{"formula": "YNb3O6", "sg": "P6_3/mcm", "xc": "DFT (r2SCAN)", "E_f [eV per atom]": -2.99}
{"formula": "ThMo6Se8", "sg": "R-3", "case": "gap: HSE06, wavelength: 1550, thickness: 500", "xc": "an independent-particle absorption spectrum (r2SCAN+rVV10, shifted to HSE06's gap)", "computed optical absorption edge minus bandgap [eV]": 0.20, "real refractive index (1550 nm)": 4.10, "birefringence at 1550 nm": 0.313}
{"formula": "SrCu2Ga", "sg": "R-3m", "xc": "DFT-PBEsol", "volume [Å³/atom]": 20.2, "measured": "volume 20.96 Å³/atom (diffraction)"}
{"formula": "tetragonal lead titanate", "sg": "P4mm", "xc": "hybrid DFT (HSE06)", "remark": "without LO-TO splitting", "top zone-centre optical mode [cm-1]": 800, "measured": "highest zone-centre phonon 626.8 cm⁻¹ (tetragonal perovskite, ceramic, 300 K, unpolarised Raman)"}
{"formula": "CsGeTe2", "sg": "P2_1/c", "xc": "r2SCAN+rVV10", "compression modulus [GPa]": 11}
{"formula": "3C-silicon carbide", "xc": "HSE06 with spin-orbit coupling where it matters, averaged at 300 K, over all directions", "HSE06 mean hole effective mass m_h* [m₀]": 0.68, "measured": "hole mass 0.45 m_e (3C)"}
{"formula": "LuBi3O6", "sg": "R3", "xc": "HSEsol", "computed energy band gap [eV]": 3.29}
{"formula": "KNaCaSiS4", "sg": "I2_12_12_1", "xc": "hybrid DFT (HSE06)", "computed energy band gap [eV]": 3.91}
{"formula": "TaWGe", "sg": "P-62m", "xc": "DFT (r2SCAN)", "E_f [eV per atom]": -0.16}
{"formula": "Co7Ni8Ga", "sg": "P4/mmm", "xc": "phonons alone in PBEsol, with the spins held in order, at 300 K", "electron MFP for e-ph scattering ℓ_e-ph(300 K) [nm]": 39.0, "phonon-limited electrical resistivity at room temperature [μΩ cm]": 5.62}
{"formula": "K4Sr28Sn11Bi28", "sg": "P-4", "xc": "r2SCAN+rVV10", "compression modulus [GPa]": 29}
{"formula": "Mn2PtO6", "sg": "Pbcn", "xc": "PBEsol+DMFT at 600 K with no U on the anions", "photon energy at which an insulator's DMFT absorption coefficient reaches 5 μm⁻¹ [eV]": 1.3, "absorption coefficient at a wavelength of 633 nm from dynamical mean-field theory [per μm]": 22.1, "633 nm optical reflectivity within DMFT [%]": 34, "paramagnetic band gap in the DMFT optical calculation [eV]": 1.0, "DMFT-calculated solar absorptivity of the insulator at a film thickness of 200 nm [%]": 74}
{"formula": "Sc5InSn3Se12", "sg": "P3m1", "xc": "r2SCAN+rVV10 with the gap of HSE06, with independent particles", "optical constant k of the film at 365 nm": 2.42, "film refractive index at 365 nm": 3.91}
{"formula": "GeSiB5", "sg": "Cm", "case": "temperature: 300", "xc": "r2SCAN+rVV10", "c-axis κ_lat at room temperature from first-principles Boltzmann transport (r²SCAN) [W/m·K]": 64.29}
{"formula": "Mg2HfRh2Ag(001) surface", "sg": "P4/mmm", "xc": "DFT-PBEsol", "γ_surf [J/m^2]": 1.06}
{"formula": "potassium auride oxide", "sg": "Pm-3m", "case": "temperature: 900, bands: hse06, carriers: holes, doping: 19", "xc": "perturbation theory (r2SCAN)", "ion-clamped dielectric constant passed to AMSET": 4.3}
{"formula": "BaPtSi2P", "sg": "I4mm", "case": "(001) surface", "xc": "DFT-PBEsol", "γ_surf [J/m^2]": 0.93}
{"formula": "KCa3N12", "sg": "P6/mmm", "xc": "DFT (r2SCAN)", "volume [Å³/atom]": 13.4}
{"formula": "Mg3MnO4", "sg": "Cmmm", "xc": "r2SCAN+U", "ρ_calc [g/cm3]": 4.08, "energy above the convex hull of competing phases [meV atom⁻¹]": 21}
{"formula": "LiCuIn2Te4", "sg": "I-4", "xc": "HSE06 with spin-orbit coupling", "offset of the lowest direct bandgap above the fundamental bandgap (HSE06 hybrid functional with spin–orbit interaction) [eV]": 0.00, "SOC-induced band gap narrowing (HSE06) [eV]": 0.27}
{"formula": "Ti6Be2C7(0001) surface", "sg": "R-3m", "xc": "DFT (r2SCAN)", "γ_surf [J/m^2]": 1.87}
{"formula": "Tl2Cd3Te4", "sg": "Pnma", "xc": "r2SCAN+rVV10", "E_f [eV per atom]": -0.43}
{"formula": "yttrium borate", "sg": "R-3c", "case": "temperature: 300", "xc": "Boltzmann equation in r2SCAN", "average lattice thermal conductivity at room temperature from the Boltzmann transport equation with r2SCAN [W/m·K]": 6.48, "lowest principal lattice thermal conductivity at room temperature from the phonon Boltzmann equation with r2SCAN force constants [W/m·K]": 6.46, "max-to-min anisotropy ratio of the phonon thermal conductivity at room temperature from r²SCAN BTE calculations": 1.01, "mean ratio of phonon line width to phonon frequency at room temperature (DFT-BTE, r2SCAN) [%]": 2.03, "wave-like tunneling fraction of the lattice thermal conductivity at room temperature from the Boltzmann transport equation with r2SCAN [%]": 5.17}
{"formula": "TiWSi4", "sg": "P4/mmm", "case": "spin-orbit: if heavy", "xc": "the Boltzmann equation for a metal (on r2SCAN's electron-phonon coupling, with PBEsol's spin-orbit correction)", "r2SCAN electron-phonon resistivity at room temperature, SOC-corrected where applicable [μΩ cm]": 18.06, "phonon-limited resistivity at room temperature along the most conductive direction (r2SCAN, with any spin-orbit correction) [μΩ cm]": 16.15, "r2SCAN electrical resistivity anisotropy ratio (max/min, including any SOC correction)": 1.46, "r2SCAN electron mean free path at room temperature, including any spin-orbit correction [nm]": 10.1, "electron Drude lifetime τ_D at room temperature from r2SCAN, with spin–orbit correction if any [fs]": 12.9, "electrical resistivity of a square nanowire 8 nm wide at room temperature (r2SCAN, with any SOC correction) [μΩ cm]": 31.2}
{"formula": "HgIn2Te4", "sg": "P2_12_12_1", "xc": "DD-r2SCANH with spin-orbit coupling", "difference between the lowest direct and fundamental band gaps (E_dir − E_g) in DD-r2SCANH [eV]": 0.00}
{"formula": "In3HfO6", "sg": "R-3", "xc": "DFT (r2SCAN)", "minimum plasma energy over polarizations [eV]": 2.24, "intermediate-to-maximum principal plasma frequency ratio": 0.98, "flat-surface solar absorptance [%]": 73, "daylight transmittance at a film thickness of 10 nm [%]": 90, "Q_LSP (−ε′/ε″) at 633 nm": 0.00, "R(633 nm) [%]": 5}
{"formula": "Ca3VO4", "sg": "Pm-3m", "case": "temperature: 300, mass of: Ca, mass: 173.0", "xc": "Boltzmann equation in PET-OMat, on a structure that the potential relaxed and DFT didn't, with Ca's mass set to 173", "κ_C/(κ_P + κ_C) at room temperature (MLIP-based phonon BTE, mass substitution on one element) [%]": 2.24, "MLP-BTE ratio of four-phonon to total scattering for heat-conducting modes at room temperature, with the mass of one atomic species altered [%]": 8.0, "κ-weighted median phonon MFP at room temperature with mass substitution on one element (Boltzmann transport, ML force field) [nm]": 199.2, "κ_L along a at room temperature (MLIP + BTE, one element's mass changed) [W/m·K]": 10.18, "κ_L along b at room temperature (BTE, MLIP, one element's mass modified) [W/m·K]": 10.18, "phonon thermal conductivity in the c direction at room temperature from the Boltzmann transport equation using a machine-learned interatomic potential, with one element's mass altered [W/m·K]": 10.18}
{"formula": "RbNdTe2", "sg": "R-3m", "xc": "r2SCAN+rVV10", "ρ_calc [g/cm3]": 5.18, "energy above the convex hull of competing phases [meV atom⁻¹]": -133}
{"formula": "Fe2BiO", "sg": "I4_1/amd", "xc": "DFT (r2SCAN)", "ρ_calc [g/cm3]": 7.88, "energy above the convex hull of competing phases [meV atom⁻¹]": 403, "cohesive energy [eV per atom]": 3.93, "DOS at the Fermi level [per eV per atom]": 0.45}
{"formula": "AgZnIn4(101) surface", "sg": "I422", "xc": "DFT (r2SCAN)", "γ_surf [J/m^2]": 0.53}
{"formula": "TiRu7O16", "sg": "Immm", "xc": "DFT (r2SCAN)", "computed energy band gap [eV]": 0.00}
{"formula": "SrRhAl4Si2", "sg": "P4/mmm", "xc": "DFT (r2SCAN)", "compression modulus [GPa]": 69}